Calculated properties

r2SCANh predicts that NaUO3 in Pm-3m has a largest single-site spin moment (m_max) of 0.869 Bohr magnetons. Measurements on NaUO3 (Pnma) find an ordered moment of 0.2 μB (for U, roughly, at a low temperature, by neutron diffraction, on a powder).
PBEsol+U predicts that Tl4MnPbF12 in No. 166 (under 6 GPa pressure) has a largest single-site spin moment (m_max) of 2.917 Bohr magnetons.
TASK predicts that lanthanum chromium oxide in No. 74 has a largest single-site spin moment (m_max) of 2.956 Bohr magnetons. As measured, LaCrO3 (orthorhombic perovskite, Pnma) has an ordered moment of 2.5 μB (for Cr, neutron diffraction).
PBE0 gives CrSiS3 in No. 148 (remark: not the ground state) a largest single-site spin moment (m_max) of 3.121 Bohr magnetons.
HSE12s predicts that SFWO in No. 225 (opposite spins on successive (001) layers) has a largest single-site spin moment (m_max) of 4.149 Bohr magnetons. Experiment gives Sr2FeWO6 (P21/c) an ordered moment of 3.86 μB (for Fe, 10 K, neutron powder diffraction).
DFT-HSE06 predicts that CsGdO2 in No. 194 (+4.5% biaxial strain parallel to (0001)) has a largest single-site spin moment (m_max) of 6.847 Bohr magnetons.
DFT-PBEsol gives Fe2Pt5Ni2Si in No. 123 a largest single-site spin moment (m_max) of 0.562 Bohr magnetons.
DFT-HSE06 gives LaCo2SiN in No. 63 (lattice fixed to that of LaMn2SiN) a largest single-site spin moment (m_max) of 2.088 Bohr magnetons.
r2SCAN+rVV10 predicts that LaCr2AlO6 in No. 146 (remark: not the ground state) has a largest single-site spin moment (m_max) of 2.543 Bohr magnetons.
DFT-HSE06 predicts that Mn2Ag2AsS6 in No. 15 (remark: doubtful: the cells may differ in a second way, such as a distortion that only some of them made, so their differences needn't come from the stated change) has a largest single-site spin moment (m_max) of 3.576 Bohr magnetons.
optB86b-vdW gives NaInMoF6 in P312 (on the lattice of NaInTiF6) a largest single-site spin moment (m_max) of 1.703 Bohr magnetons.
DFT-HSE06 gives Ag3Mn3VS8 in No. 166 (under biaxial strain of +1.5% in the (0001) plane, other dimensions fixed) a largest single-site spin moment (m_max) of 4.006 Bohr magnetons.
DFT-r2SCAN predicts that BaLa2FeS5 in No. 140 (FM state) has a largest single-site spin moment (m_max) of 3.330 Bohr magnetons.
WC predicts that cesium tetrafluoromanganate(II) in No. 139 has a largest single-site spin moment (m_max) of 4.403 Bohr magnetons.
DFT-HSE06 predicts that Ti2W3O12 in Pbcn has a largest single-site spin moment (m_max) of 0.708 Bohr magnetons.
PBEsol+U+SOC predicts that NaMn3O6 in No. 12 has a largest single-site spin moment (m_max) of 3.427 Bohr magnetons and a max. abs. orbital moment on a single atom of 0.015 Bohr magnetons.
SCAN+rVV10 gives YTiTa2O8 in No. 3 a largest single-site spin moment (m_max) of 0.855 Bohr magnetons and a 50th-percentile optical transition energy of 7.371 eV.
DFT-HSE06 gives MnCo2InN in No. 123 (+0.8% uniaxial strain parallel to [001]) a largest single-site spin moment (m_max) of 3.666 Bohr magnetons.
PBE+U predicts that CsCoCrO4 in Pmmn has a largest single-site spin moment (m_max) of 2.130 Bohr magnetons.
DFT-HSE06 predicts that cobalt metagermanate in No. 155 (opposite spins on successive (10-10) layers) has a largest single-site spin moment (m_max) of 2.647 Bohr magnetons. Measurements on CoGeO3 (C2/c) find an ordered moment of 4.39 μB (single crystal, for Co, 3 K, single-crystal neutron diffraction).
vdW-DF-cx gives vanadium(IV) fluoride in No. 14 (FM state) a largest single-site spin moment (m_max) of 0.972 Bohr magnetons.
DFT-HSE06 predicts that Fr2CuF5 in P4/mmm has a largest single-site spin moment (m_max) of 1.230 Bohr magnetons.
DFT-r2SCAN gives Ca2ScFe3O8 in Cm a largest single-site spin moment (m_max) of 4.012 Bohr magnetons.
DFT-HSE06 gives Sr2ScFe3O9 in No. 164 (lattice fixed to that of Sr2LaFe3O9) a largest single-site spin moment (m_max) of 3.977 Bohr magnetons.
DFT-HSE06 gives GaVSe4 in No. 18 a largest single-site spin moment (m_max) of 1.743 Bohr magnetons.
DFT-PBEsol gives U2O2Cl5 in No. 65 a largest single-site spin moment (m_max) of 1.555 Bohr magnetons.
DFT-PBE gives Sr2Cr3Ge2 in No. 51 a largest single-site spin moment (m_max) of 2.940 Bohr magnetons.
DFT-r2SCAN predicts that LaCrH6 in No. 166 has a largest single-site spin moment (m_max) of 2.168 Bohr magnetons.
DFT-r2SCAN gives FeTeCl7 in No. 1 a largest single-site spin moment (m_max) of 3.874 Bohr magnetons.
DFT-HSE06 predicts that vanadium(IV) oxide in No. 62 has a largest single-site spin moment (m_max) of 1.065 Bohr magnetons.
HSE12s predicts that H4MnO2F2 in No. 12 (lattice fixed to that of H4CuO2F2) has a largest single-site spin moment (m_max) of 4.652 Bohr magnetons and a 50th-percentile optical transition energy of 17.76 eV.
PBEsol0 predicts that K6Fe2O5 in No. 8 (+1.6% uniaxial strain parallel to [001]) (remark: doubtful: the result may owe much to the strain of another method's geometry) has a largest single-site spin moment (m_max) of 3.570 Bohr magnetons.